Computed values

HgMg2Zn2SeTe4 (space group Cm), +1% biaxial strain in the (010) plane by DFT (PBEsol) -> cell volume per atom 30 Å3/atom
Fe7Ni (space group Cmmm), +1.2% biaxial strain in the (001) plane by DFT (PBEsol) -> total magnetic moment per atom 2.0 Bohr magnetons per atom
SrBaTiVO6 (space group F-43m), on the lattice of SrBaZrVO6 by TPSS -> N(E) within ~0.2 eV of EF 0.311 states/eV per atom, spin polarization near EF 96.88 %, maximum site-projected spin moment 0.893 μ_B
C10H6Tl2F4N4 (space group C2/m), at 1 GPa by GLLB-SC -> CBM effective mass 2.30 mₑ
HfZr3Ti3Sn (space group P3m1) by PET-MAD-S 1.6 (machine-learned potential) -> cell volume per atom 21 Å3/atom
In4GaP5 (space group I-4) by PET-OMat-S (machine-learned potential) -> single-crystal elastic constant C44 45.15 GPa, Poisson's ratio νH in the Hill approximation 0.266, empirical-model Hv 5.148 GPa, speed of sound (longitudinal, polycrystalline) 4.871 km/s, speed of sound (shear waves, polycrystal) 2.751 km/s, Debye temperature from elastic constants 310.7 K
NaLaAg2Cl6 (space group R3), at 6 GPa by DFT-LDA -> calculated band gap 2.5 eV
kesterite-type Cu2ZnGeS4, -3% uniaxial strain along [110], other dimensions held by HSE06 hybrid DFT -> calculated Eg^dir 2.064 eV, optical transition energy (median) 6.495 eV; vs measured: unstrained Cu2ZnGeS4 (I-4): band gap 2.25 eV (single crystal, spectroscopic ellipsometry at room temperature)
Zr3VS2Se6 (space group P3m1) by r2SCAN+rVV10 -> calculated band gap 0.0 eV
CdZnSe2 (space group P4/mmm) by HSE06 hybrid DFT -> N(E) within ~0.2 eV of EF 0.172 states/eV per atom, average Fermi velocity 3.352 10⁵ m/s
GeSe2 (space group Pbcn) by DFT (PBEsol) -> cell volume per atom 23 Å3/atom
Ti4Ge2SnPb (space group P2/m) by MACE-MPA-0 (machine-learned potential) (remark: without LO-TO splitting) -> ω_max(Γ) 261 1/cm